## ordered Mg0.5Zn0.5O (No. 166), (0001) biaxial strain, ε = +0.75%
PET-OMat-S (machine-learned potential) results
average volume per atom: 10.0 A^3/atom

## PtPdSi (P-62m)
DFT-PBE results
E_f: -0.71 eV per atom

## Al3 As4 Ga5 Sb4 (No. 8), uniaxial strain ε = +1% along [100]
DFT (LDA) results
maximum distance from Sb to its first-shell neighbors: 2.660 Å
average transverse strain: -0.222 %

## ordered In0.5Al0.5P (No. 156), with the lattice vectors of GaAlP2
GW (G₀W₀@PBEsol) results
calculated energy band gap: 2.05 eV
experiment: In0.5Al0.5P (zincblende random alloy, F-43m): smallest direct gap = 2.6 eV (film, low-temperature optical absorption)

## Ge (No. 96)
DFT-HSE06 results
calculated minimum direct band gap: 0.770 eV

## orthorhombic FeTe2, uniaxial strain ε = +1% along [010]
PET-OMat-S (machine-learned potential) results
frequency of the lowest Γ-point optical mode (negative values denote imaginary frequencies): 108.9 cm-1

## Ge2 S1 Se1 Zr2 (No. 99)
DFT-PBE results
remark: doubtful: it includes the strain energy of another functional's geometry
E_f: -1.08 eV per atom

## Cd1 Mg1 O4 Zn2 (No. 156), ordering with P3m1 symmetry, 20% of pairs unlike
DFT-PBE results
a: 3.356 Å
c: 11.00 Å
calculated density: 5.129 g cm⁻³
average nearest-neighbour interatomic distance: 2.015 Å

## Co2 O18 Pb1 Re6 (No. 166)
PBE+U results
net magnetization: 0.08 μB per atom

## ordered SbTe0.5Se0.5 (No. 166)
optB88-vdW results
remark: doubtful: it relaxed to a cell whose proportions differ from the given one's by over 8%; without LO-TO splitting
highest phonon wavenumber at q = 0 (without LO–TO splitting): 123 cm-1

## WMoSe2Te2 (P-6m2)
r2SCAN+rVV10 results
remark: doubtful: it includes the strain energy of another functional's geometry
E_f: -0.38 eV per atom

## Al1 Cl3 (No. 12), -2.25% (001) biaxial strain, out-of-plane dimension fixed
PBE+D3(BJ) results
static k value: 5.6

## Li1 Mg1 (No. 221), with the lattice vectors of MgAu
PET-OMat-S (machine-learned potential) results
remark: without LO-TO splitting
highest phonon wavenumber at q = 0 (without LO–TO splitting): 363 cm-1

## ZrMoO4 (P21)
DFT-PBEsol results
calculated energy band gap: 0.00 eV

## Ca1 S4 Ti2 (No. 12)
GFN1-xTB (tight binding) results
remark: doubtful: it relaxed to a cell whose proportions differ from the given one's by over 8%
average volume per atom: 16.3 A^3/atom

## Al1 As1 Ga2 N4 (No. 115)
DFT (LDA) results
remark: without LO-TO splitting
highest phonon wavenumber at q = 0 (without LO–TO splitting): 688 cm-1